First-principles data

| Formula | Symmetry | Case | Theory | Remark | Result | experimental value |
|---|---|---|---|---|---|---|
| Mo3S4Te2 | - | sheet, -1.6% uniaxial strain along a shortest lattice vector | DFT (PBEsol) | - | E(ε) − E(0) 3.212 meV atom⁻¹; in-plane uniaxial stress (+ tensile, − compressive) -2.026 N/m | - |
| FeNiB (iron nickel boride) | #46 | +2.4% biaxial strain in the (001) plane | DFT (PBEsol) | doubtful | E(ε) − E(0) 11.49 meV atom⁻¹ | - |
| CrMoCN | #160 | - | RPBE | - | density of states within about 0.2 eV of the Fermi energy 0.398 states/eV per atom; mean Fermi velocity ⟨v_F⟩ 3.401 10⁵ m/s; near-E_F spin polarization -12.13 %; maximum site-projected spin moment 1.563 μ_B | - |
| α-Sn | Fd-3m | -0.75% biaxial strain in the (001) plane | r2SCAN meta-GGA | without LO-TO splitting | ω_max(Γ) 191 1/cm | Sn (alpha (diamond cubic), Fd-3m): highest zone-centre phonon 196.7 cm⁻¹ (film, 300 K, Raman mapping) |
| Ba2ZrPbO6 (barium zirconium lead oxide) | #123 | - | DFT-LDA | - | calculated energy band gap 1.1 eV | - |
| Pt10AuAlP2 (platinum gold aluminum phosphide) | #47 | +0.75% biaxial strain in the (001) plane | AM05 | doubtful | density of states within about 0.4 eV of the Fermi energy 0.454 states/eV per atom | - |
| Er-Y-Hg-Cd compound ErYHgCd | #216 | - | PET-OMat-S (machine-learned potential) | - | Voigt–Reuss–Hill shear modulus 25.21 GPa; E_Hill 66.27 GPa; elastic modulus C11 78.68 GPa; elastic modulus C12 49.74 GPa; elastic modulus C44 36.57 GPa; VRH Poisson's ratio 0.314 | - |
| HfPtS4 (hafnium platinum sulfide) | #10 | +1.5% biaxial strain in the (100) plane | HSE03 | - | calculated energy band gap 1.1 eV | - |
| Sc2AlN3 (scandium aluminum nitride) | #12 | - | PET-OMAD-S (machine-learned potential) | - | softest optical mode frequency at q = 0 (negative if unstable) 162.5 1/cm | - |
| marcasite-type RuSb2 | Pnnm | - | RPBE | - | mean atomic volume 22 Å^3/atom | volume 21.05 Å³/atom (diffraction) |
| MgCdTe2 | P3m1 | - | r2SCAN meta-GGA | - | low-frequency dielectric constant 9 | - |
| Ti-Mo-Al compound Ti3MoAl8 | #44 | -1.5% biaxial strain in the (001) plane | DFT (PBEsol) | - | density of states within about 0.4 eV of the Fermi energy 0.543 states/eV per atom; E(ε) − E(0) 5.292 meV atom⁻¹; average in-plane stress (tensile positive) -3.678 GPa | - |
| BaNi2B2O6 | I4/mcm | - | PBE+U | - | maximum site-projected spin moment 1.760 μ_B | - |
| WTiV2O8 (tungsten titanium vanadium oxide) | #6 | - | DFT (PBE) | - | minimum distance from W to its nearest neighbors 1.893 Å; maximum first-shell bond length around tungsten 2.016 Å | - |
| cubic GeTe | #225 | - | r2SCAN meta-GGA | - | mean atomic volume 27 Å^3/atom | volume 27.16 Å³/atom (diffraction) |
| Al8Te3Se3S2 | P3m1 | - | r2SCAN+D4 | doubtful: it includes the strain energy of another functional's geometry | formation enthalpy -0.7 eV per atom | - |
| Hg2NF | #160 | - | DFT (PBE) | - | formation enthalpy 0.2 eV per atom | - |
| ordered Ga0.5Al0.5N | #156 | P3m1 order with 17% unlike pairs | DFT (PBEsol) | - | mean atomic volume 11 Å^3/atom | - |
| Ti3Co2Ni2Si5 (titanium cobalt nickel silicide) | #25 | +3% biaxial strain in the (001) plane | DFT (PBE) | - | maximum first-shell bond length around titanium 2.966 Å; relative change in the (001) interplanar spacing -2.729 % | - |
| Al4PN3 | #215 | - | DFT (PBE) | without LO-TO splitting | ω_max(Γ) 561 1/cm | - |
| Zr3AlN (zirconium aluminum nitride) | #63 | -1.5% biaxial strain in the (001) plane | LAK | - | mean atomic volume 18 Å^3/atom | - |
| Ba2F2ClI | #99 | -0.5% uniaxial strain along [110] | DFT (PBEsol) | - | unit-cell edge length a 4.395 Å; length of lattice vector c 8.112 Å; ρ_calc 5.033 g/cc; mean distance to the closest neighbouring atom 2.864 Å; minimum distance from I to its nearest neighbors 3.525 Å; maximum first-shell bond length around iodine 4.564 Å | - |
| PbSi5 | P2/m | - | PET-OMAD-S (machine-learned potential) | - | Voigt–Reuss–Hill shear modulus 35.49 GPa; E_Hill 91.28 GPa; VRH Poisson's ratio 0.286; polycrystalline longitudinal elastic wave velocity v_l 5.270 km/s; S-wave velocity of the polycrystalline material 2.886 km/s; Θ_D (elastic) 339.0 K | - |
| Nb2O5 (niobium oxide) | #55 | - | DFT (PBE) | - | total energy with respect to the I4/mmm structure -63.48 meV atom⁻¹ | - |